Calculated properties

LiAuTaCl6 (R3), at 1.5 GPa by DFT (LDA) → cell volume per atom 19.9 Å³ per atom
CsAu3PCl (P3m1) by r2SCAN+D3(BJ) (remark: doubtful: it relaxed to a cell whose proportions differ from the given one's by over 8%) → cell volume per atom 28.3 Å³ per atom
HfWC2 (R-3m), +2% uniaxial strain along [1-100] by MACE-MPA-0 (machine-learned potential) → cell volume per atom 11.3 Å³ per atom
Cu4NBr (P-43m) by DFT-PBEsol → cell volume per atom 17.3 Å³ per atom
ordered Sn1.5Ge1.5As4 (R-3m), at 0.5 GPa by CHGNet 0.3.0 (machine-learned potential) → cell volume per atom 25.6 Å³ per atom
AlB5P6 (Amm2), at 6 GPa by GFN1-xTB (tight binding) → cell volume per atom 14.7 Å³ per atom
HfZrO4 (P-4m2), at 4 GPa by DFT-PBE → cell volume per atom 11.1 Å³ per atom
SnGeSe2 (Pmc21) by rev-vdW-DF2 → cell volume per atom 25.3 Å³ per atom
CdSn5S6 (Pm), +0.75% biaxial strain in the (010) plane by r2SCAN+rVV10 → cell volume per atom 23.9 Å³ per atom
Ga4P3N (P-43m) by DFT-PBE → cell volume per atom 18.3 Å³ per atom
Sr2SnTiO6 (I4/m), -1.5% biaxial strain in the (100) plane by PET-MAD-S 1.6 (machine-learned potential) → cell volume per atom 12.4 Å³ per atom
ZrO2 (Pca21) by PET-MAD-S 1.6 (machine-learned potential) → cell volume per atom 11.4 Å³ per atom [measured: volume 11.28 Å³/atom (diffraction)]
α-quartz SiO2 (P3221) by DFT-PBE → cell volume per atom 12.6 Å³ per atom [measured: volume 12.56 Å³/atom (diffraction)]
B2AsSb (P-4m2) by revTPSS → cell volume per atom 15.8 Å³ per atom
Cu2Se (Pn-3m), at 4.5 GPa by PET-OMat-S (machine-learned potential) → cell volume per atom 22.0 Å³ per atom [measured: Cu2Se (F-43m) at ambient pressure: volume 16.60 Å³/atom (diffraction)]
GaAlB2N4 (Cm), +3% uniaxial strain along [001] by DFT-PBEsol → cell volume per atom 8.4 Å³ per atom
WMo2Si6 (C222) by DFT-PBE → cell volume per atom 13.6 Å³ per atom
Ga4Al2P5As (Cm), -1% biaxial strain in the (001) plane by PET-MAD-S 1.6 (machine-learned potential) → cell volume per atom 20.5 Å³ per atom
TiPt7Si5Ge3 (Pm), +1.5% uniaxial strain along [100] by DFT-PBEsol → cell volume per atom 15.5 Å³ per atom
C15 CaAl2 (Fd-3m) by vdW-DF-cx → cell volume per atom 21.1 Å³ per atom [measured: volume 21.49 Å³/atom (diffraction)]
LaLuO3 (P-3m1), at 3 GPa by MACE-MPA-0+D3(BJ) (machine-learned potential) → cell volume per atom 13.9 Å³ per atom
HfSi5N8 (R-3m) by GFN1-xTB (tight binding) → cell volume per atom 9.4 Å³ per atom
ordered In0.875Ga0.125As (Pm) by PBE+D4 → cell volume per atom 28.1 Å³ per atom
HgMg3S2Se2 (Cmm2) by DFT-PBEsol → cell volume per atom 24.9 Å³ per atom
K2RbBiI6 (Fm-3m) by DFT-PBEsol → cell volume per atom 52.5 Å³ per atom
layered Li2MnO3 (C2/m) by DFT-PBEsol (remark: not the ground state) → cell volume per atom 8.1 Å³ per atom [measured: volume 8.24 Å³/atom (diffraction)]
Fe5Co4Ni (P4/mmm) by DFT-PBEsol → cell volume per atom 11.0 Å³ per atom
cubic CsO4Cl, +1.2% biaxial strain in the (111) plane by revPBE → cell volume per atom 23.4 Å³ per atom [measured: unstrained CsO4Cl (F-43m): volume 21.01 Å³/atom (diffraction)]
27R-SiC, +1.2% uniaxial strain along [1-100] by Tersoff (force field) → cell volume per atom 10.2 Å³ per atom [measured: unstrained SiC (27-layer polytype, R3m): volume 10.34 Å³/atom (diffraction)]
YGa2 (P6/mmm) by WC → cell volume per atom 20.3 Å³ per atom [measured: volume 21.05 Å³/atom (diffraction)]
Ga2AlN3 (P3m1), +1.5% biaxial strain in the (0001) plane by DFT-PBEsol → cell volume per atom 11.3 Å³ per atom
W2TeO9 (P-3m1) by MACE-MPA-0 (machine-learned potential) → cell volume per atom 14.2 Å³ per atom